DFT results

NbRu<sub>2</sub>Zn (Fm-3m)
functional: PBEsol
V/N: 14 Å³/atom

W<sub>3</sub>Ag<sub>2</sub>Ni (P4/mmm)
functional: PET-OMat-S (machine-learned potential)
Voigt–Reuss–Hill shear modulus: 47.20 GPa
isotropic Young's modulus in the Voigt–Reuss–Hill (VRH) scheme: 131.1 GPa
C<sub>11</sub>: 367.4 GPa
C<sub>12</sub>: 101.5 GPa
C<sub>13</sub>: 154.0 GPa
C<sub>33</sub>: 239.8 GPa

VPt<sub>3</sub> (P6<sub>3</sub>/mmc)
functional: LDA
remark: doubtful: the run may have ended in a false, metastable or unconverged electronic or spin state
density of states N(E) averaged over approximately E<sub>F</sub> ± 0.2 eV: 1.292 states/eV per atom
largest on-site spin moment: 0.000 μB
experiment: VPt3 (phase not stated): ordered moment 1 μB (for V, 1.7 K, atomically ordered)

Ti<sub>3</sub>V<sub>2</sub>Cr<sub>3</sub> (Immm)
functional: PBEsol
density of states N(E) averaged over approximately E<sub>F</sub> ± 0.2 eV: 1.440 states/eV per atom

SrIrNi (Imma), +1.6% [100] uniaxial strain
functional: HSE06
theoretical E<sub>g</sub>: 0.0 eV

CoRuF<sub>6</sub> (P312)
functional: PBEsol
magnetic moment: 0.6 μB per atom

La<sub>6</sub>C<sub>2</sub>InSb (Fm-3m)
functional: mBEEF
formation energy: -0.6 eV/atom

CoRh3Bi4P4 (P1), -3% biaxial strain in the (100) plane, other dimensions held
functional: r2SCAN
nearest-neighbor distance averaged over all atoms: 2.377 Å
shortest P–neighbor distance in the first coordination shell: 2.209 Å
maximum distance from P to its first-shell neighbors: 2.329 Å

IrSn (Pm-3m)
functional: optB88-vdW
remark: doubtful: it includes the strain energy of another functional's geometry
ΔE (vs. P63/mmc phase): 358.7 meV/atom

K2CdSiTe4 (Fmm2), +2.25% biaxial strain in the (010) plane
functional: r2SCAN
remark: doubtful
CBM effective mass: 0.67 m_e

In<sub>2</sub>VCl<sub>5</sub>Br (I4mm)
functional: PBEsol
V/N: 25 Å³/atom

Al4ZrGeSe10 (No. 38)
functional: r2SCAN
V/N: 25 Å³/atom

Cu<sub>2</sub>HgGeSe<sub>3</sub>Te (Cm)
functional: PBEsol
V/N: 24 Å³/atom

ZrCo<sub>2</sub>Sb<sub>2</sub> (P-3m1)
functional: vdW-DF3-opt2
V/N: 18 Å³/atom

Cs8AgAuBr6 (Immm)
functional: r2SCANh
theoretical E<sub>g</sub>: 3.0 eV

Co<sub>3</sub>Pt<sub>2</sub>Ni<sub>3</sub> (R-3m)
functional: r2SCAN
unit-cell parameter a: 4.126 Å
c lattice constant: 20.00 Å
mass density: 12.55 g/cc
nearest-neighbor distance averaged over all atoms: 2.478 Å

cubic SrSi<sub>2</sub>
functional: PBEsol
V/N: 23 Å³/atom
experiment: volume 23.26 Å³/atom (diffraction)

BaAg<sub>2</sub>SnSi (I4mm)
functional: PET-OMat-S (machine-learned potential)
bulk modulus B<sub>0</sub>: 52 GPa

FeCo<sub>3</sub>Ni<sub>3</sub> (I4mm)
functional: PBEsol
V/N: 10 Å³/atom

MnCo<sub>4</sub>In<sub>5</sub> (P4/mmm)
functional: PET-OMat-S (machine-learned potential)
bulk modulus B<sub>0</sub>: 100 GPa

Au<sub>2</sub>InGa<sub>2</sub> (P6<sub>3</sub>/mmc), +3% [0001] uniaxial strain
functional: CHGNet 0.3.0 (machine-learned potential)
strain energy: 0.727 meV/atom
tension-positive uniaxial stress: 0.174 GPa

PdAuSn<sub>4</sub> (P4/mmm)
functional: PET-OMat-S (machine-learned potential)
formation energy: -0.2 eV/atom

C<sub>12</sub>H<sub>8</sub>Br<sub>2</sub>CuN<sub>4</sub> (P-1)
functional: HSE06+D3(BJ)
largest on-site spin moment: 0.644 μB

MgSnN<sub>2</sub> (Cm)
functional: TPSS
CBM effective mass: 0.10 m_e